First-principles data

With GGA-PBEsol, we obtain for a (100) slab of Ca-Mg-In compound CaMgIn in P4/nmm (thickness t = 8.9 Å) an E_vac − EF of 3.3 eV.
With LDA, we obtain for a neutral missing Sb atom (VSb) (site 1 of 3) in Al₂In₂PSb₃ in Pm (calculated in a cell of 32 atoms) (remark: doubtful) a total magnetic moment per cell of 0.010 μB and a highest spin moment of any atom of 0.001 μB.
Calculations on a neutral missing F atom (VF) (site 2 of 2) in AuBa₂Te₂F₂ in P-4m2 (28-atom supercell, elemental reference states) with HSE (remark: doubtful: it includes the strain energy of another functional's geometry) yield a formation energy E_f of 4.5 eV.
With HSE, we obtain for As substituting for N in RuCd2C6N6 in P-31m (5.56% As) a unit cell dimension a of 6.543 Å, a c-axis lattice parameter of 6.567 Å, a mean dopant–nearest-neighbour distance of 1.719 Å and an atomic volume change ΔΩ/Ω0 of 3.631 %.
Calculations on Al₄NiPtAgIr in Amm2 with PET-OMat-S (machine-learned potential) yield an E_f of -0.6 eV/atom.
Calculations on CuGaTe2 in P3m1 with HSE (remark: doubtful: the average over energy may be far from the value at the Fermi level itself, and can even change the other way) yield a mean density of states in a window of roughly ±0.4 eV centred on EF of 0.087 states/eV per atom.
With r²SCAN, we obtain for a neutral Zn-on-Ti antisite in HfTi2Zn3 in P4/mmm (24-atom cell, from the pure elements) a formation energy E_f of 0.6 eV.
With HISS, we obtain for a (10-10) slab of calcium gold tin germanide Ca₃AuSn₃Ge₂ in P-62m (thickness t = 19.6 Å) a calculated band gap of 0.0 eV.
Calculations on Pt replacing vanadium (Pt(V)) in scheelite-type VLuO₄ (1 out of 4) with r2SCAN-L yield a calculated maximum gap around the Fermi energy of 0.965 eV and a calculated energy separation between the highest filled and lowest empty states of 0.119 eV. Measurements on undoped VLuO4 (I41/amd) find a band gap of 3.79 eV (normal-incidence reflectance maximum).
With LDA, we obtain for the Ag-In-Sn compound Ag₂In₃Sn₂ in C2/m (remark: doubtful: it includes the strain energy of another functional's geometry) an E_f of 0.1 eV/atom.
Calculations on Sb substituting for Zr in BaZrO3 in R-3c (1 in 6) with DSH yield a calculated maximum gap around the Fermi energy of 3.420 eV, a calculated energy separation between the highest filled and lowest empty states of 2.084 eV, a total magnetic moment per cell of 1 μB and a highest spin moment of any atom of 0.231 μB. As measured, undoped BaZrO3 (cubic perovskite, Pm-3m) has a band gap of 5.3 eV.
With HSE, we obtain for a neutral O vacancy (site 4 of 4) in BaGa4O7 in C2/c (24-atom cell) an avg. 1NN radial relaxation around the defect (+ outward, − inward) of -0.163 Å and a max. displacement of host atoms of 0.213 Å.
With OFR2, we obtain for the Ag-Sn compound Ag₂Sn in I4/mmm (remark: doubtful) an average band velocity magnitude at EF of 9.501 10⁵ m/s.
Calculations on ScPd2In2 in P-3m1 with HSE (remark: doubtful: it includes the strain energy of another functional's geometry) yield an E_f of -0.9 eV/atom.
With rVV10, we obtain for Si replacing Se (SiSe) (site 4 of 4) in niobium selenide NbSe₂ in P-6m2 (1 out of 24) a unit cell dimension a of 3.530 Å, a c-axis lattice parameter of 25.46 Å, a mean distance between the dopant and its 3 nearest neighbours of 2.543 Å and an atomic volume change ΔΩ/Ω0 of 1.195 %.
With GGA-PBEsol, we obtain for a (001) slab of Au-Ag-Cu compound Au₅Ag₆Cu in Immm (thickness t = 6.0 Å) a calculated band gap of 0.0 eV.
With r²SCAN, we obtain for a neutral missing Ni atom (VNi) in Fe-Co-Ni compound Fe₂Co₅Ni in I4/mmm (calculated in a cell of 32 atoms) a total magnetic moment per cell of 60.63 μB and a highest spin moment of any atom of 2.934 μB.
Calculations on Ir replacing Pt (IrPt) in hafnium platinum silicide HfPtSi in Pnma (1 out of 8) with GGA-PBEsol yield a calculated energy separation between the highest filled and lowest empty states of 0.000 eV.
Calculations on Cd replacing Au (CdAu) (next to 2 Au and 8 Cu) in Au-Cu-Al compound Au₅Cu₄Al in P4/mmm (1 out of 20) with r2SCAN+SOC (remark: doubtful: it includes the strain energy of another functional's geometry) yield a substitutional energy of 0.1 eV.
Calculations on neutral Te on the Ti site (Te(Ti)) in titanium vanadium telluride Ti₃VTe₈ in R-3m (calculated in a cell of 24 atoms) with PBEsol+DMFT yield a largest persistent d-electron local moment in the paramagnet of 1.879 μB and a highest instantaneous on-site magnetic moment of the d electrons of 2.483 μB.
With PET-OMat-S (machine-learned potential), we obtain for V3S4 in P63/m an E_f of -1.0 eV/atom.
Calculations on a (001) film of CaZnSn (about 8 Å thick (on the ordered crystal's own axes), with La for the outermost Ca) with HISS+SOC (remark: doubtful: this k-mesh is coarse for a metal) yield an E_vac − EF of 2.5 eV.
Calculations on a neutral La self-interstitial (Laᵢ) in La-Ag-Al compound La₂AgAl₇ in P-4m2 (calculated in a cell of 30 atoms) with OFR2 yield a mean density of states in a window of roughly ±0.4 eV centred on EF of 0.440 states/eV per atom.
With r2SCAN+SOC, we obtain for KSnH in P21/m a harmonic mean of the directional hole effective masses of 0.391 m0.